DFT results

formula & symmetry & system & functional & remark & result & expt. \\
\hline
O & P41212 & at 2 GPa & rVV10 & - & lattice constant c 8.455 Å; density 1.854 g/cm³ & O2 (γ, cubic, Pm-3n) at ambient pressure: density = 1.32 g/cm³ (48 K, X-ray) \\
powellite (CaMoO4) & - & biaxial ε∥ = -0.8%, (100) plane & HSE06 & - & lattice constant c 11.37 Å; density 4.251 g/cm³; mean distance to the nearest neighbour 1.877 Å; shortest distance from Ca to its first shell of neighbours 2.443 Å; longest distance from Ca to its first shell of neighbours 2.487 Å; strain normal to the (100) plane 0.641 % & unstrained CaMoO4 (scheelite, I41/a): a = 5.226, c = 11.43 Å (298 K, X-ray diffraction), density = 4.28 g/cm³ \\
tetragonal ordered In4.5Ga0.5Pb & P4/mmm & biaxial ε∥ = +0.5%, (010) plane & r2SCAN & - & lattice constant c 12.53 Å; density 7.790 g/cm³; mean distance to the nearest neighbour 3.247 Å & - \\
YbPd2Pt & P4/mmm & -0.8% biaxial strain in the (001) plane & r2SCAN & doubtful & lattice constant c 4.056 Å; mean distance to the nearest neighbour 2.873 Å; shortest distance from Yb to its first shell of neighbours 2.873 Å & - \\
orthorhombic CH4N2Se & Pmc21 & - & HSE06+D3 & doubtful: two programs disagree under rVV10 & lattice constant c 7.727 Å & - \\
CdRuNi2C & P4/mmm & +4.5% uniaxial strain along [100] & r2SCAN & - & lattice constant c 3.947 Å; density 9.297 g/cm³; mean distance to the nearest neighbour 2.114 Å; shortest distance from Cd to its first shell of neighbours 2.746 Å; longest distance from Cd to its first shell of neighbours 2.832 Å; mean transverse strain -1.182 % & - \\
SrCu2O2 & I41/amd & +2% biaxial strain in the (100) plane & HSE06 & - & lattice constant c 10.03 Å; density 5.402 g/cm³; mean distance to the nearest neighbour 1.983 Å; shortest distance from O to its first shell of neighbours 1.849 Å; longest distance from O to its first shell of neighbours 1.863 Å; strain normal to the (100) plane -1.968 % & unstrained SrCu2O2 (I41/amd): a = 5.48, c = 9.82 Å, density = 5.51 g/cm³ (single crystal, direct density measurement) \\
tetragonal Ir4Au5Ni & P4/mmm & - & r2SCAN & doubtful & lattice constant c 19.73 Å & - \\
L10 VRh & - & +2% [100] uniaxial strain & r2SCAN & - & lattice constant c 3.591 Å; density 9.448 g/cm³; mean distance to the nearest neighbour 2.644 Å; shortest distance from V to its first shell of neighbours 2.644 Å; longest distance from V to its first shell of neighbours 2.774 Å; mean transverse strain -0.534 % & unstrained VRh (P4/mmm): a = 2.749, c = 3.595 Å (diffraction) \\
hexagonal Ga2Se3 & P61 & biaxial ε∥ = +1%, (10-10) plane & HSE06 & - & lattice constant c 19.28 Å; density 4.828 g/cm³; mean distance to the nearest neighbour 2.386 Å; shortest distance from Se to its first shell of neighbours 2.337 Å; longest distance from Se to its first shell of neighbours 2.487 Å; strain normal to the (10-10) plane -0.544 % & - \\
tetragonal ordered La2Zn0.5Cd0.5As4 & I-42m & +1% [100] uniaxial strain & r2SCAN & - & lattice constant c 21.35 Å; density 6.373 g/cm³; mean distance to the nearest neighbour 2.778 Å; shortest distance from La to its first shell of neighbours 3.028 Å; longest distance from La to its first shell of neighbours 3.467 Å; mean transverse strain -0.259 % & - \\
tetragonal XeF2 & I4/mmm & - & r2SCAN+D3(BJ) & - & lattice constant c 7.058 Å; density 4.488 g/cm³; mean distance to the nearest neighbour 2.012 Å; shortest distance from Xe to another atom 2.012 Å & a = 4.315, c = 6.995 Å (body-centered tetragonal), density = 4.32 g/cm³ (body-centred tetragonal, 298 K) \\
tetragonal HfSiSe & P4/nmm & biaxial ε∥ = +2%, (100) plane & r2SCAN & - & lattice constant c 8.499 Å; density 8.537 g/cm³; mean distance to the nearest neighbour 2.692 Å; shortest distance from Si to its first shell of neighbours 2.557 Å; longest distance from Si to its first shell of neighbours 2.793 Å; strain normal to the (100) plane -1.383 % & unstrained HfSiSe (tetragonal, P4/nmm): a = 3.63, c = 8.32 Å, density = 8.65 g/cm³ (X-ray density) \\
tetragonal SrMg2Ir4Si4 & I-42m & -3% [100] uniaxial strain & r2SCAN & - & lattice constant c 8.147 Å; density 8.703 g/cm³; mean distance to the nearest neighbour 2.453 Å; shortest distance from Si to its first shell of neighbours 2.278 Å; longest distance from Si to its first shell of neighbours 2.453 Å; mean transverse strain 0.787 % & - \\
rhombohedral SnZnHf2O6 & R3 & - & r2SCAN+rVV10 & doubtful: two programs disagree under rev-vdW-DF2 & lattice constant c 18.47 Å & - \\
tetragonal NbRu2Ni & P4/mmm & biaxial ε∥ = -2.4%, (100) plane & r2SCAN & - & lattice constant c 3.634 Å; density 10.98 g/cm³; mean distance to the nearest neighbour 2.609 Å; shortest distance from Ru to its first shell of neighbours 2.609 Å; longest distance from Ru to its first shell of neighbours 2.715 Å; strain normal to the (100) plane 2.390 % & - \\